First-principles data

Calculations on TaNbW2 (space group C2/m) (C2/m order with 44% unlike pairs) with PET-MAD-S 1.6 (machine-learned potential) yield a volume of 16.9 Å^3/atom.
With r²SCAN, we obtain for Fe2PtNi (space group Pmmm) a density of 12.02 g/cm³, a ⟨d_NN⟩ of 2.512 Å, a lattice parameter along the a axis of 2.662 Å, a cell parameter along the b axis of 3.627 Å, a c of 5.230 Å and a mean distance between the iron site and the 12 closest atoms of 2.615 Å.
Calculations on Ga2YN3 (space group Immm, No. 71) with PBEsol yield a compression modulus of 190 GPa.
With HSEsol, we obtain for a two-dimensional crystal of CdCaCl4 a conduction band minimum below the vacuum level of 3.43 eV.
With PBEsol, we obtain for Nb2S5 (space group C2/m, No. 12) a density of 3.372 g/cm³, a ⟨d_NN⟩ of 2.281 Å, a lattice parameter along the a axis of 14.35 Å, a cell parameter along the b axis of 4.793 Å, a c of 4.958 Å and an angle β between the conventional lattice vectors a and c of 91.05 °.
As measured, CoAs (orthorhombic MnP-type, Pnma) has a = 5.28 Å (300 K, Pnma setting, powder XRD, on the paper's own axes). As measured, unstrained CoAs (Pnma) has a density of 8.22 g/cm³ (300 K). Calculations on CoAs (cobalt arsenide) (space group Pnma, No. 62) (ε_biax = -3% in the (001) plane) with PBE yield a lattice parameter along the a axis of 5.107 Å, a cell parameter along the b axis of 3.389 Å, a c of 6.057 Å, a density of 8.480 g/cm³, a ⟨d_NN⟩ of 2.304 Å and a min. As–1NN distance of 2.304 Å.
With PET-OMAD-S (machine-learned potential), we obtain for SnGe4SSe4 (space group C2/m, No. 12) an isotropic shear modulus μ (Hill approximation) of 30.34 GPa, an aggregate Young's modulus Y (VRH) of 77.59 GPa, a Hill-averaged Poisson ratio of 0.279, a v_L (polycrystal) of 4.151 km s⁻¹, a transverse sound velocity v_t of the polycrystalline aggregate of 2.299 km s⁻¹ and a Debye temperature (elastic) of 272.5 K.
With PBE, we obtain for WMoGeSi3 (space group Amm2) (-2.25% uniaxial strain along [001]) a total energy per atom referenced to zero strain of 10.26 meV per atom and a σ_uniaxial (tensile > 0) of -10.75 GPa.
Calculations on Hf3WO8 (space group Cmmm, No. 65) with PBE yield a calculated bandgap energy of 0.00 eV.
With PBEsol, we obtain for Zn4SnMgO6 (space group P3m1, No. 156) (remark: doubtful: it includes the strain energy of another functional's geometry) an E_form of -1.61 eV/atom.
Calculations on Rb2PdBr4 (rubidium tetrabromopalladate) (space group P4/mmm, No. 123) (lattice fixed to that of K2PdBr4) with HSE06@PBE yield a calculated bandgap energy of 2.60 eV.
Calculations on AlGaP2 (space group P3m1, No. 156) (lattice fixed to that of GaAlAs2) with PET-MAD-S 1.6 (machine-learned potential) yield a compression modulus of 51 GPa.
With PET-OMAD-S (machine-learned potential), we obtain for W2SiC (space group P4/mmm, No. 123) (remark: without LO-TO splitting) a highest phonon wavenumber at q = 0 (without LO–TO splitting) of 494 cm^-1.
When unstrained SiO2 (P6222) is measured, the volume is 13.23 Å³/atom (diffraction). With PBEsol, we obtain for SiO2 (silica) (space group P6222, No. 180) (ε_biax = +1.5% in the (11-20) plane) a volume of 14.0 Å^3/atom.
With PBEsol+D3(BJ), we obtain for AlCu (space group P4/mmm, No. 123) a density of states within about 0.2 eV of the Fermi energy of 0.286 states/eV per atom.
With PBEsol, we obtain for GaAuRb2Cl6 (space group Fm-3m, No. 225) a volume of 25.4 Å^3/atom.
Calculations on AlGa2YP4 (space group Pm, No. 6) with PBEsol yield a calculated direct band gap of 1.078 eV.
Calculations on SnGe2Se2Te (space group P3m1, No. 156) with LDA (remark: doubtful: the gap is so narrow that the bands may be inverted) yield an electron band mass of 0.12 m_0.
With PET-OMAD-S (machine-learned potential), we obtain for Nb3Zr3C4 (space group P3m1, No. 156) an E_form of -0.59 eV/atom.
Calculations on Cu2NiCo (space group Imm2, No. 44) (+3% strain applied along the [001] axis) with PBEsol yield a net magnetization of 0.48 μ_B/atom.
Measurements on CoFe (Pm-3m) find a volume of 11.66 Å³/atom (diffraction). With PBEsol, we obtain for B2 CoFe a volume of 11.1 Å^3/atom.
Calculations on Ta2S5 (space group Pbam, No. 55) with r²SCAN yield an E_form of -0.82 eV/atom.
With LDA, we obtain for NaCuO (space group I4/mmm) (+2% biaxial strain in the (001) plane, other dimensions held) an electron band mass of 0.59 m_0.
Experimentally, Mg2SiO4 (Pnma) has a band gap of 8.8 eV (forsterite, olivine, approximate). Calculations on forsterite (magnesium orthosilicate) (space group Pnma, No. 62) with HSE06@PBE yield a calculated direct band gap of 6.627 eV.
With PBE+D3(BJ), we obtain for TiMoS2Se2 (space group Pm) (on the lattice of WMoS2Se2) a ⟨d_NN⟩ of 2.442 Å and a mean distance between the titanium site and the 6 closest atoms of 2.490 Å.
With PET-OMAD-S (machine-learned potential), we obtain for ZnSn4S5 (space group I4/mmm, No. 139) (remark: without LO-TO splitting) a highest phonon wavenumber at q = 0 (without LO–TO splitting) of 309 cm^-1.
With PBEsol, we obtain for NbTa2Si6 (space group C222, No. 21) a density of states within about 0.2 eV of the Fermi energy of 0.372 states/eV per atom.
Calculations on chalcopyrite LiGaTe2 (space group I-42d) with r²SCAN yield a hole effective mass (harmonic mean over directions) of 0.363 m_0, an isotropic shear modulus μ (Hill approximation) of 14.54 GPa, an aggregate Young's modulus Y (VRH) of 37.52 GPa, an elastic stiffness c11 of 42.88 GPa and an elastic stiffness c12 of 18.67 GPa.
Calculations on Sn5S3Se7 (space group Cm, No. 8) with rev-vdW-DF2 yield an E_form of -0.35 eV/atom.
In experiments on OsP2 (Pnnm), the density is 9.541 g/cm³ (x-ray) and a = 5.084, b = 5.874, c = 2.904 Å (single crystal, 120 K, single-crystal X-ray diffraction, on the paper's own axes). Calculations on marcasite-type OsP2 (space group Pnnm) with PBEsol yield a density of 9.591 g/cm³, a ⟨d_NN⟩ of 2.275 Å, a lattice parameter along the a axis of 5.095 Å, a cell parameter along the b axis of 5.888 Å, a c of 2.911 Å and a mean distance between the phosphorus site and the 6 closest atoms of 2.526 Å.
Calculations on Ga2Al2N3As (space group Cm, No. 8) with LDA yield an electronic DOS g(E_F) of 0.064 states/eV per atom.
Calculations on ScYGaN3 (space group P3m1) (on the lattice of ScInGaN3) with PBEsol yield a calculated bandgap energy of 0.62 eV.